compound	symmetry	case	theory	remark	result	measured
PtCu3	C2/m	-1.5% biaxial strain in the (100) plane	r²SCAN	-	unit-cell edge length a 8.702 Å; b 2.691 Å; c-axis lattice parameter 4.341 Å; density 12.92 g/cc; mean distance to the closest neighbouring atom 2.534 Å; shortest Cu–neighbor distance in the first coordination shell 2.514 Å	-
ordered Hg0.25Zn0.75S	P3m1	(10-10) biaxial strain, ε = -1%	Stillinger-Weber (force field)	-	strain energy E_s 1.576 meV/atom; average of the two in-plane principal stresses (tension taken as positive) -1.211 GPa	-
Sc5Ga2N7	R-3m	-	PBE	-	E_form -1.35 eV atom⁻¹	-
SnPtTe4	-	sheet	PBEsol	-	E_form -0.18 eV atom⁻¹	-
MoVS2Se2	P-6m2	(0001) biaxial strain, ε = +1.5%	PBE+D3(BJ)	-	magnetization M 0.12 Bohr magnetons per atom	-
stannite Cu2CdSnSe4	I-42m	+0.5% biaxial strain in the (001) plane	PBEsol	doubtful	average of the two in-plane principal stresses (tension taken as positive) 0.287 GPa	-
ordered Sn0.375Ge0.625	Cm	[010], [100] shear strain component = +2.25%	PET-OMat-S (machine-learned potential)	-	strain energy E_s 1.013 meV/atom; shear stress τ 0.508 GPa	-
21R-SiC	R3m	-	PBE	-	calculated E_g^dir 2.948 eV	SiC (cubic, F-43m): smallest direct gap = 6.0 eV (300 K)
In3Sb	Pmm2	-1.2% biaxial strain in the (100) plane	PBE	doubtful	density of states within about 0.2 eV of the Fermi energy 0.468 states/eV per atom; average band velocity magnitude at E_F 7.368 10⁵ m/s; strain energy E_s 1.929 meV/atom	-
PbZnSeTe	R3m	-	LAK	-	electron effective mass m* 0.46 m0	-
YIn3	Pm-3m	in the unit cell of YTl3	PBEsol	doubtful	average band velocity magnitude at E_F 6.688 10⁵ m/s	-
SnPt3S6Se2	P3m1	-	PBE+D3(BJ)	-	V/N 19.3 A^3/atom	-
FeNiHgPb	P4mm	-	PET-OMat-S (machine-learned potential)	-	E_form 0.45 eV atom⁻¹	-
BaSrHf2O6	Amm2	-	r²SCAN	-	electron effective mass m* 0.49 m0	-
In3PAs2	Pmm2	+2% (001) biaxial strain, out-of-plane dimension fixed	HSE06	-	calculated bandgap energy 0.39 eV	unstrained In3PAs2 (alloy, F-43m): band gap = 0.7 eV (0 K, transmission edge and photoluminescence)
WRuO4	Cmmm	(100) biaxial strain, ε = -2.25%	PBEsol	-	unit-cell edge length a 6.812 Å; b 6.677 Å; c-axis lattice parameter 2.718 Å; density 9.375 g/cc; mean distance to the closest neighbouring atom 1.925 Å; shortest O–neighbor distance in the first coordination shell 1.923 Å	-
LiAlH4	I41/a	-	HSE06	-	calculated bandgap energy 4.90 eV	-
Fe5CuSe6	R-3	-	MACE-MPA-0 (machine-learned potential)	-	E_form -0.09 eV atom⁻¹	-
Ga4Al3N7	R3m	-	PBEsol	-	calculated E_g^dir 2.334 eV	-
ordered Mg0.5Zn0.25Hg0.25S0.25Te0.75	Pmm2	(001) biaxial strain, ε = +0.5%	LDA	-	electron effective mass m* 0.10 m0	-
CdZn4Se3Te2	R3m	-	SevenNet-l3i5 (machine-learned potential)	-	V/N 27.2 A^3/atom	-
TaTiSi2	R-3m	-3% biaxial strain in the (0001) plane	RPBE	-	density of states within about 0.2 eV of the Fermi energy 0.548 states/eV per atom; average band velocity magnitude at E_F 4.335 10⁵ m/s	-
orthorhombic SrSnO3	Pnma	-	MACE-MPA-0+D3(BJ) (machine-learned potential)	-	V/N 13.4 A^3/atom	volume = 13.13 Å³/atom (diffraction)
Co3Al	P-3m1	-	SevenNet-0 (machine-learned potential)	-	V/N 11.8 A^3/atom	-
Mg2ZnO3	P-3m1	+2% uniaxial deformation along [0001]	revPBE+D3(BJ)	-	reciprocal of the direction-averaged inverse hole effective mass 1.087 m0; strain energy E_s 3.242 meV/atom; applied uniaxial stress (σ > 0 for tension) 5.625 GPa	-
NaNbO3	R3c	-	r²SCAN	-	second-order elastic constant C44 40.99 GPa; Poisson's ratio ν_H in the Hill approximation 0.307; polycrystalline P-wave velocity 6.450 km/s; isotropic aggregate V_S 3.405 km/s; Debye temperature from elastic constants 495.4 K	-
NiCu	Cmmm	P = 12 GPa	PBE	-	distance from nickel to the furthest atom in its first coordination sphere 2.882 Å; volumetric change -5.842 %	-
KAsO3	Fd-3m	at 12 GPa	PET-OMat-S (machine-learned potential)	-	V/N 11.7 A^3/atom	KAsO3 (P21/c) at ambient pressure: volume = 17.39 Å³/atom (300 K, diffraction)
ZrVSiGe	Pmm2	in the unit cell of ZrTiSiGe	LDA	-	mean distance to the closest neighbouring atom 2.603 Å; average of the 10 shortest interatomic distances from the V site 2.739 Å	-
ordered Ge0.2Si0.8C	Cm	-1.5% uniaxial deformation along [010]	HSE06@PBE	-	calculated E_g^dir 2.849 eV	-
ordered Al0.5In0.5N	Cm	(001) biaxial strain, ε = +0.75%	PET-MAD-S 1.6 (machine-learned potential)	-	V/N 12.9 A^3/atom	-
SnFeGe	Ima2	antiferromagnetic order between adjacent (001) planes	PBE	-	V/N 16.8 A^3/atom	-